Computed values

formula & space group & experiment & functional & result \\
\hline
BaPb$_3$Sn$_2$ & P-3m1 & - & r2SCAN meta-GGA & width of the hyperbolic energy window 0.00 eV; C*$_{ab}$ 1; perceptual lightness L* 87; color coordinate a* -1; b* component in CIE L*a*b* color space -1; minimum principal-axis plasma energy ħω_p,min 2.72 eV \\
L12 TiPt$_3$ & - & - & r2SCAN meta-GGA & intrinsic resistivity at 300 K 14.5 μΩ cm \\
La$_2$O$_2$Te & P-3m1 & La2O2Te (I4/mmm): volume = 22.26 Å³/atom (diffraction) & r2SCAN meta-GGA & volume per atom 22.6 Å³/atom \\
SrWO$_3$ & Pm-3m & - & r2SCAN meta-GGA & volume per atom 12.7 Å³/atom \\